First-principles data

Crystal; Space group; Case; Functional; Result; measured
SrHgSiSe4; Ama2; -; r2SCAN+rVV10; "mass density 5.50 g/cm³; signed distance to the hull of all other phases (positive above) -11 meV per atom; cohesive energy Ec 3.61 eV/atom"; -
A15 Nb3Ga; Pm-3n; compare: mixture; DFT-LDA; "V0 (LDA) 16.41 Å^3/atom; E_f (LDA) -0.209 eV/atom"; volume 17.21 Å³/atom (diffraction)